Simulation summary

- cubic PdTe2 (Pa-3), under an applied pressure of 4 GPa: MACE-MPA-0 (machine-learned potential) lowest optical phonon at the zone centre (negative if imaginary) 41.84 cm⁻¹
- TaP (I41md), -1.6% uniaxial strain along [100]: DFT (PBEsol) lowest optical phonon at the zone centre (negative if imaginary) 143.6 cm⁻¹
- orthorhombic Fe3CoNi8 (Pmmm): EAM (force field) lowest optical phonon at the zone centre (negative if imaginary) 107.7 cm⁻¹
- BeHg3S3Se (R3m): PET-OMAD-S (machine-learned potential) lowest optical phonon at the zone centre (negative if imaginary) 15.03 cm⁻¹
- rhombohedral GeNbO4 (R-3m): MACE-MPA-0 (machine-learned potential) lowest optical phonon at the zone centre (negative if imaginary) -210.9 cm⁻¹
- trigonal YScAlN3 (P3m1), ε_[1-100] = +2.4%, uniaxial: DFT-LDA lowest optical phonon at the zone centre (negative if imaginary) 143.0 cm⁻¹
- half-Heusler MgNiBi (F-43m), at 1 GPa: DFT (PBE) lowest optical phonon at the zone centre (negative if imaginary) 151.4 cm⁻¹
- monoclinic AlScO3 (C2/m): RPBE lowest optical phonon at the zone centre (negative if imaginary) 113.5 cm⁻¹
- HfZrSe4, 2D sheet: optB88-vdW lowest optical phonon at the zone centre (negative if imaginary) 57.47 cm⁻¹
- orthorhombic GaAlN2 (Pmn2_1), under an applied pressure of 2 GPa: DFT (PBEsol) lowest optical phonon at the zone centre (negative if imaginary) 156.1 cm⁻¹, mean electronic relative permittivity 5.097, long-wavelength refractive index (mean over directions) 2.258 [lab value: Al0.5Ga0.5N (alloy, P63mc): electronic permittivity 4.4 (film, in the basal plane, infrared ellipsometry)]
- monoclinic ZrSi5Ge6 (C2): SevenNet-l3i5 (machine-learned potential) lowest optical phonon at the zone centre (negative if imaginary) 40.70 cm⁻¹
- tetragonal HfSiSe (P4/nmm), biaxial ε∥ = -1%, (001) plane: DFT (PBEsol) lowest optical phonon at the zone centre (negative if imaginary) 96.41 cm⁻¹
- monoclinic WMoO6 (P2_1/m): DFT (PBEsol) lowest optical phonon at the zone centre (negative if imaginary) -613.2 cm⁻¹
- orthorhombic SnSiO4 (Cmmm): DFT (PBEsol) lowest optical phonon at the zone centre (negative if imaginary) 134.9 cm⁻¹, mean electronic relative permittivity 4.078
- BaMgF2Cl2 (Cm): PET-MAD-S 1.6 (machine-learned potential) lowest optical phonon at the zone centre (negative if imaginary) 53.15 cm⁻¹
- marcasite-type OsP2 (Pnnm), ε_[100] = +1%, uniaxial: DFT (r2SCAN) lowest optical phonon at the zone centre (negative if imaginary) 155.4 cm⁻¹